Compound & Symmetry & Case & observed & Method & Remark & Highest optical phonon frequency at Γ [cm^-1] \\
\hline
tetragonal Bi$_{3}$Ba$_{6}$Se$_{2}$ & I4/mmm, #139 & - & - & PBEsol & without LO-TO splitting & 175 \\
Ir6CdAl5 & Cmmm & - & - & PET-MAD-S 1.6 (machine-learned potential) & without LO-TO splitting & 420 \\
tetragonal Co$_{4}$Hf$_{5}$Ge & P4/mmm, #123 & - & - & PBEsol & without LO-TO splitting & 192 \\
tetragonal In$_{4}$PdSc$_{5}$ & P4/mmm, #123 & - & - & PBEsol & without LO-TO splitting & 247 \\
SrBiFeSnO6 & R3 & - & - & PBEsol & not the ground state; without LO-TO splitting & 657 \\
trigonal BiCa$_{2}$I & P3m1, #156 & - & - & PET-OMat-S+D3(BJ) (machine-learned potential) & without LO-TO splitting & 209 \\
tetragonal Al$_{2}$NiIr$_{2}$MnNb$_{2}$ & P$\bar{4}$m2, #115 & - & - & PBEsol & without LO-TO splitting & 346 \\
orthorhombic carbon dioxide & Pbcn, #60 & pressure: 4.5 GPa & CO2 (alpha-CO2 (cubic), Pa-3): highest zone-centre phonon 2344 cm⁻¹ (film, 65 K, infrared transmission spectroscopy) & HSE06+D3 & without LO-TO splitting & 2485 \\
cubic In$_{4}$Fe$_{4}$Co$_{4}$Zr$_{3}$Hf & P$\bar{4}$3m, #215 & - & - & MACE-MPA-0 (machine-learned potential) & without LO-TO splitting & 211 \\
C2H6N10S2 & P-1 & - & - & HSE06+D3(BJ) & without LO-TO splitting & 3007 \\
triclinic C$_{9}$H$_{8}$BrNO & P$\bar{1}$, #2 & pressure: 4 GPa & - & rVV10 & without LO-TO splitting & 3166 \\
rhombohedral Al$_{7}$As$_{3}$Bi$_{4}$ & R3m, #160 & - & - & SevenNet-l3i5 (machine-learned potential) & without LO-TO splitting & 324 \\
hexagonal AuAgCs$_{2}$Se$_{2}$ & P$\bar{6}$m2, #187 & - & - & vdW-DF3-opt1 & without LO-TO splitting & 155 \\
LiAc2OsSe6 & Fm-3m & - & - & SevenNet-0 (machine-learned potential) & without LO-TO splitting & 291 \\
tetragonal InPdSb$_{4}$ & P4/mmm, #123 & - & - & SevenNet-l3i5 (machine-learned potential) & doubtful: it relaxed to a cell whose proportions differ from the given one's by over 8%; without LO-TO splitting & 129 \\
tetragonal AlZnCo$_{2}$Rh$_{2}$Ti$_{2}$ & P$\bar{4}$m2, #115 & - & - & SevenNet-0 (machine-learned potential) & without LO-TO splitting & 291 \\